DFT results

- tetragonal AcTa$_{2}$O$_{6}$ (space group P4/mmm, tetragonal): r²SCAN volume 14 Å³/atom
- orthorhombic GdInWO$_{6}$ (space group Pna2$_{1}$, orthorhombic): HSE theoretical least direct gap 4.44 eV
- CaPd3Ti4O12 (space group I23): r²SCAN volume 11 Å³/atom; vs expt.: CaPd3Ti4O12 (Im-3): volume = 10.54 Å³/atom (300 K, diffraction)
- PaSiTe (space group I4/mmm): r2SCAN+rVV10 shear modulus 57 GPa, Young's modulus 142 GPa
- RbSnBi (space group Pnma): r²SCAN formation energy -0.3 eV/atom
- orthorhombic NbRhGe (space group Pnma, orthorhombic), (0 1 2) surface: r2SCAN+rVV10 surface energy 2.5 J/m2
- trigonal GeSb$_{4}$Te$_{4}$ (space group P$\bar{3}$m1, trigonal): r2SCAN+D4 density 6.35 g/cm³, energy above competing phases 25 meV/atom, states at Fermi level 0.03 per eV per atom; vs expt.: GeSb4Te4 (trigonal): density = 6.507 g/cm³ (calculated from X-ray cell)
- monoclinic Zr$_{8}$Re (space group C2/m, monoclinic): r²SCAN volume 22 Å³/atom
- trigonal HfNb$_{5}$Mo$_{6}$ (space group P$\bar{3}$m1, trigonal): GGA-PBEsol density 10.23 g/cm³, states at Fermi level 0.69 per eV per atom
- rhombohedral Cs$_{6}$MgTl$_{6}$Ge$_{6}$ (space group R$\bar{3}$, rhombohedral), temperature: 300: HSE lattice thermal conductivity in its best direction at 300 K by the Boltzmann equation in HSE06 0.23 W/(m K), mean lattice thermal conductivity with one isotope of each element at 300 K by the Boltzmann equation in HSE06 0.23 W/(m K), share of the heat-carrying phonons' scattering that is by four-phonon collisions at 300 K by the Boltzmann equation in HSE06 12.4 %, free path beyond which half of the heat is carried at 300 K by the Boltzmann equation in HSE06 18.2 nm, lattice thermal conductivity along a at 300 K by the Boltzmann equation in HSE06 0.23 W/(m K), lattice thermal conductivity along b at 300 K by the Boltzmann equation in HSE06 0.23 W/(m K)
- tetragonal MgAl$_{2}$ (space group P4/nmm, tetragonal): r2SCAN+rVV10 density 2.43 g/cm³, energy above competing phases 45 meV/atom, cohesive energy 3.07 eV/atom, states at Fermi level 0.39 per eV per atom
- monoclinic Co$_{4}$Ni$_{8}$Ga (space group C2/m, monoclinic): r²SCAN theoretical band gap 0.0 eV
- rhombohedral SbBO$_{3}$ (space group R$\bar{3}$c, rhombohedral): r²SCAN net magnetic moment 0.0 μB/atom
- PbNd3Sn3TaO14 (space group C2/c): r²SCAN lattice thermal conductivity along a at 300 K by the Boltzmann equation in r2SCAN 1.65 W/(m K), lattice thermal conductivity along b at 300 K by the Boltzmann equation in r2SCAN 1.45 W/(m K), lattice thermal conductivity along c at 300 K by the Boltzmann equation in r2SCAN 1.78 W/(m K), free path beyond which half of the heat is carried at 300 K by the Boltzmann equation in r2SCAN 5.1 nm, mean lattice thermal conductivity with one isotope of each element at 300 K by the Boltzmann equation in r2SCAN 1.61 W/(m K), share of the heat-carrying phonons' scattering that is by four-phonon collisions at 300 K by the Boltzmann equation in r2SCAN 19.0 %
- orthorhombic MoGe (space group Pnma, orthorhombic): r²SCAN volume 16 Å³/atom
- CsDySb2Te5 (space group Pnma): HSE (remark: 4f levels left out) theoretical band gap 1.3 eV
- MgGeN2 (space group I-42d), temperature: 300, grain: 20: Boltzmann equation in r2SCAN+rVV10 mean lattice thermal conductivity at 300 K by the Boltzmann equation in r2SCAN 68.72 W/(m K), lattice thermal conductivity in its worst direction at 300 K by the Boltzmann equation in r2SCAN 66.84 W/(m K), ratio of the best direction's lattice thermal conductivity to the worst's at 300 K by the Boltzmann equation in r2SCAN 1.08, mean width of the phonons, as a share of their frequency, at 300 K by the Boltzmann equation in r2SCAN 0.36 %, share of the lattice thermal conductivity that is tunnelling between modes at 300 K by the Boltzmann equation in r2SCAN 0.53 %, mean lattice thermal conductivity in r2SCAN with dispersion forces at 300 K in grains of 20 nm 12.2 W/(m K)
- orthorhombic Ta$_{4}$ReRu (space group Cmmm, orthorhombic): r²SCAN spin polarisation of the current, negative for the minority spin 0.00 %, lowest plasma frequency of any direction 4.22 eV, highest plasma frequency of any direction 5.39 eV, resistivity times mean free path 15.7 10⁻¹⁶ Ω m², resistivity times mean free path, along the best axis 12.6 10⁻¹⁶ Ω m², resistivity times mean free path, along the worst axis 22.3 10⁻¹⁶ Ω m²
- orthorhombic BiMnGaO$_{5}$ (space group Pbam, orthorhombic): r2SCAN+U formation energy -1.8 eV/atom
- cubic Zn$_{4}$B$_{6}$O$_{13}$ (space group I$\bar{4}$3m, cubic), (3 2 1) surface: GGA-PBEsol (remark: may be polar) surface energy 1.4 J/m2
- trigonal Mg$_{2}$HfN$_{2}$ (space group P$\bar{3}$m1, trigonal): r2SCAN+rVV10 formation energy -1.3 eV/atom
- PtSiS (space group P213): HSE theoretical band gap 2.0 eV
- tetragonal LiSrO (space group P4/nmm, tetragonal): r²SCAN density 3.35 g/cm³, energy above competing phases 21 meV/atom, cohesive energy 4.04 eV/atom, states at Fermi level 0.20 per eV per atom
- RbAgCdTe2 (space group I-4m2), (001) surface: r2SCAN+rVV10 surface energy 0.3 J/m2